{"formula": "Na4Zn3HgAs4", "sg": "I-42m", "xc": "r2SCAN meta-GGA", "calculated electronic band gap [eV]": 0.43}
{"formula": "Sc2InN3", "sg": "P-3m1, trigonal", "case": "Sn-for-In substitution, 1/8 substitution", "xc": "r2SCAN meta-GGA", "substitutional energy [eV]": 0.77}
{"formula": "Pd", "case": "(10-10)-oriented slab, thickness ≈ 9 Å, Rh substituted for the outermost Pd", "xc": "DFT (PBEsol)", "mean nearest-neighbor separation [Å]": 2.642, "separation of the outermost nuclei along the surface normal [Å]": 6.834, "minimum distance d_min from a substitution site to any atom in the rest of the slab [Å]": 2.642}
{"formula": "GeSiO4 (001)", "sg": "P21, monoclinic", "case": "d_slab = 7.1 Å", "xc": "optB88-vdW", "E_vac − E_CBM [eV]": 5.56}
{"formula": "Li2MnFeAs2O8", "sg": "Pmc21, orthorhombic", "xc": "HSE06 hybrid DFT", "remark": "not the ground state", "net spin moment [Bohr magnetons per atom]": 0.64}
{"formula": "α-V2O5 (010)", "case": "d_slab = 11.7 Å", "expt.": "bulk V2O5 (orthorhombic layered (Pmmn)): optical gap 2.3 eV (single crystal, 300 K, transmission EELS)", "xc": "HSE06 hybrid DFT", "calculated electronic band gap [eV]": 2.56}
{"formula": "CdZnCl4", "sg": "P2/m, monoclinic", "case": "isolated sheet, 2-layer", "xc": "PBE+D3(BJ)", "cleaving energy [J/m^2]": 0.20}
{"formula": "MoRuAl4 (100)", "sg": "Cmmm, orthorhombic", "case": "d_slab = 6.8 Å", "xc": "PET-OMAD-S (machine-learned potential)", "γ_surf [J/m^2]": 1.85}
{"formula": "PbSnSTe (100)", "sg": "Pmmn, orthorhombic", "case": "d_slab = 8.7 Å", "xc": "HSE06 hybrid DFT", "E_vac − E_VBM [eV]": 4.48}
{"formula": "In", "sg": "P63/mmc", "case": "Sn substituting for In (site 2 of 2), 25% Sn", "xc": "DFT (PBEsol)", "DOS within ~0.4 eV of E_F [states/eV per atom]": 0.478}
{"formula": "Li5Mg", "sg": "P-62m", "case": "(10-10) surface, 9.1 Å film", "xc": "DFT (PBE)", "WF [eV]": 3.00}
{"formula": "CdZnTe2 (11-20)", "sg": "P3m1, trigonal", "case": "d_slab = 8.8 Å", "xc": "rev-vdW-DF2", "E_vac − E_VBM [eV]": 5.43}